MgTa2N4 (space group Fd-3m) | PET-MAD, harmonic, on a structure that the potential relaxed and DFT didn't | lowest optical phonon at Γ (negative if imaginary) by a learned potential -61 cm⁻¹ | highest phonon at Γ without the LO shift by a learned potential 752 cm⁻¹ | lowest phonon among the waves that double the cell (negative if imaginary) by a learned potential -61 cm⁻¹ | most imaginary phonon (negative, or 0 if there is none) by a learned potential -61 cm⁻¹ | top of the phonon spectrum by a learned potential 752 cm⁻¹
Ca3Y2Sb4 (space group P41212) | PET-MAD, harmonic, on a structure that the potential relaxed and DFT didn't | lowest optical phonon at Γ (negative if imaginary) by a learned potential 29 cm⁻¹ | highest phonon at Γ without the LO shift by a learned potential 220 cm⁻¹ | lowest phonon among the waves that double the cell (negative if imaginary) by a learned potential 24 cm⁻¹ | most imaginary phonon (negative, or 0 if there is none) by a learned potential 0 cm⁻¹ | top of the phonon spectrum by a learned potential 226 cm⁻¹ | mean phonon frequency by a learned potential 123 cm⁻¹
Ba5NiO2 (space group C2/m) | PET-OMat, harmonic, on a structure that the potential relaxed and DFT didn't | lowest optical phonon at Γ (negative if imaginary) by a learned potential -4 cm⁻¹ | highest phonon at Γ without the LO shift by a learned potential 381 cm⁻¹ | lowest phonon among the waves that double the cell (negative if imaginary) by a learned potential -4 cm⁻¹ | top of the phonon spectrum by a learned potential 381 cm⁻¹
In2IrO5 (space group C2/m) | PET-OMat, harmonic, on a structure that the potential relaxed and DFT didn't | lowest optical phonon at Γ (negative if imaginary) by a learned potential 7 cm⁻¹ | highest phonon at Γ without the LO shift by a learned potential 726 cm⁻¹ | lowest phonon among the waves that double the cell (negative if imaginary) by a learned potential 3 cm⁻¹ | most imaginary phonon (negative, or 0 if there is none) by a learned potential 0 cm⁻¹ | top of the phonon spectrum by a learned potential 756 cm⁻¹ | mean phonon frequency by a learned potential 339 cm⁻¹
CaIn2O2 (space group P-3m1) | PET-MAD, harmonic, on a structure that the potential relaxed and DFT didn't | lowest optical phonon at Γ (negative if imaginary) by a learned potential 29 cm⁻¹ | highest phonon at Γ without the LO shift by a learned potential 478 cm⁻¹ | lowest phonon among the waves that double the cell (negative if imaginary) by a learned potential 11 cm⁻¹ | most imaginary phonon (negative, or 0 if there is none) by a learned potential 0 cm⁻¹ | top of the phonon spectrum by a learned potential 480 cm⁻¹ | mean phonon frequency by a learned potential 190 cm⁻¹
CoGa2Se3 (space group Pm) | PET-OMat, harmonic, on a structure that the potential relaxed and DFT didn't | lowest optical phonon at Γ (negative if imaginary) by a learned potential 6 cm⁻¹ | highest phonon at Γ without the LO shift by a learned potential 296 cm⁻¹ | lowest phonon among the waves that double the cell (negative if imaginary) by a learned potential -6 cm⁻¹ | top of the phonon spectrum by a learned potential 298 cm⁻¹
BeGa2Te2 (space group P3m1) | PET-MAD, harmonic, on a structure that the potential relaxed and DFT didn't | lowest optical phonon at Γ (negative if imaginary) by a learned potential -19 cm⁻¹ | highest phonon at Γ without the LO shift by a learned potential 496 cm⁻¹ | lowest phonon among the waves that double the cell (negative if imaginary) by a learned potential -19 cm⁻¹ | most imaginary phonon (negative, or 0 if there is none) by a learned potential -19 cm⁻¹ | top of the phonon spectrum by a learned potential 505 cm⁻¹
La3ScGe3 (space group P2_1/c) | PET-MAD, harmonic, on a structure that the potential relaxed and DFT didn't | lowest optical phonon at Γ (negative if imaginary) by a learned potential 42 cm⁻¹ | highest phonon at Γ without the LO shift by a learned potential 225 cm⁻¹ | lowest phonon among the waves that double the cell (negative if imaginary) by a learned potential 25 cm⁻¹ | most imaginary phonon (negative, or 0 if there is none) by a learned potential 0 cm⁻¹ | top of the phonon spectrum by a learned potential 226 cm⁻¹ | mean phonon frequency by a learned potential 118 cm⁻¹
Zn3O (space group P222_1) | PET-MAD, harmonic, on a structure that the potential relaxed and DFT didn't | lowest optical phonon at Γ (negative if imaginary) by a learned potential 9 cm⁻¹ | highest phonon at Γ without the LO shift by a learned potential 569 cm⁻¹ | lowest phonon among the waves that double the cell (negative if imaginary) by a learned potential -28 cm⁻¹ | most imaginary phonon (negative, or 0 if there is none) by a learned potential -28 cm⁻¹ | top of the phonon spectrum by a learned potential 592 cm⁻¹
ScSiBi4 (space group C2/m) | PET-MAD, harmonic, on a structure that the potential relaxed and DFT didn't | lowest optical phonon at Γ (negative if imaginary) by a learned potential 4 cm⁻¹ | highest phonon at Γ without the LO shift by a learned potential 453 cm⁻¹ | lowest phonon among the waves that double the cell (negative if imaginary) by a learned potential -14 cm⁻¹ | most imaginary phonon (negative, or 0 if there is none) by a learned potential -14 cm⁻¹ | top of the phonon spectrum by a learned potential 457 cm⁻¹
RhNb2O7 (space group P21/c) | PET-OMat, harmonic, on a structure that the potential relaxed and DFT didn't | lowest optical phonon at Γ (negative if imaginary) by a learned potential 25 cm⁻¹ | highest phonon at Γ without the LO shift by a learned potential 910 cm⁻¹ | lowest phonon among the waves that double the cell (negative if imaginary) by a learned potential 12 cm⁻¹ | most imaginary phonon (negative, or 0 if there is none) by a learned potential 0 cm⁻¹ | top of the phonon spectrum by a learned potential 947 cm⁻¹ | mean phonon frequency by a learned potential 370 cm⁻¹
Ca3TiO5 (space group P2_1/m) | PET-MAD, harmonic, on a structure that the potential relaxed and DFT didn't | lowest optical phonon at Γ (negative if imaginary) by a learned potential 83 cm⁻¹ | highest phonon at Γ without the LO shift by a learned potential 797 cm⁻¹ | lowest phonon among the waves that double the cell (negative if imaginary) by a learned potential 47 cm⁻¹ | most imaginary phonon (negative, or 0 if there is none) by a learned potential 0 cm⁻¹ | top of the phonon spectrum by a learned potential 804 cm⁻¹ | mean phonon frequency by a learned potential 334 cm⁻¹
SrCO3 (space group P6_3/m) | a learned potential, harmonic, on a structure that the potential relaxed and DFT didn't | lowest optical phonon at Γ (negative if imaginary) by a learned potential 48 cm⁻¹ | highest phonon at Γ without the LO shift by a learned potential 1561 cm⁻¹ | lowest phonon among the waves that double the cell (negative if imaginary) by a learned potential 21 cm⁻¹ | most imaginary phonon (negative, or 0 if there is none) by a learned potential 0 cm⁻¹ | top of the phonon spectrum by a learned potential 1583 cm⁻¹ | mean phonon frequency by a learned potential 530 cm⁻¹ [observed: SrCO3 (Pnma): highest zone-centre phonon = 1546 cm⁻¹ (298 K, Raman spectroscopy)]
Zr2OSe3 (space group P-3m1) | PET-MAD, harmonic, on a structure that the potential relaxed and DFT didn't | lowest optical phonon at Γ (negative if imaginary) by a learned potential 2 cm⁻¹ | highest phonon at Γ without the LO shift by a learned potential 666 cm⁻¹ | lowest phonon among the waves that double the cell (negative if imaginary) by a learned potential -208 cm⁻¹ | most imaginary phonon (negative, or 0 if there is none) by a learned potential -208 cm⁻¹ | top of the phonon spectrum by a learned potential 666 cm⁻¹
AuSiNS (space group Pccn) | PET-MAD, harmonic, on a structure that the potential relaxed and DFT didn't | lowest optical phonon at Γ (negative if imaginary) by a learned potential 11 cm⁻¹ | highest phonon at Γ without the LO shift by a learned potential 1064 cm⁻¹ | lowest phonon among the waves that double the cell (negative if imaginary) by a learned potential 8 cm⁻¹ | most imaginary phonon (negative, or 0 if there is none) by a learned potential 0 cm⁻¹ | top of the phonon spectrum by a learned potential 1086 cm⁻¹ | mean phonon frequency by a learned potential 374 cm⁻¹
Sc5Ge2 (space group Ibam) | PET-OMat, harmonic, on a structure that the potential relaxed and DFT didn't | lowest optical phonon at Γ (negative if imaginary) by a learned potential -76 cm⁻¹ | highest phonon at Γ without the LO shift by a learned potential 304 cm⁻¹ | lowest phonon among the waves that double the cell (negative if imaginary) by a learned potential -95 cm⁻¹ | most imaginary phonon (negative, or 0 if there is none) by a learned potential -95 cm⁻¹ | top of the phonon spectrum by a learned potential 304 cm⁻¹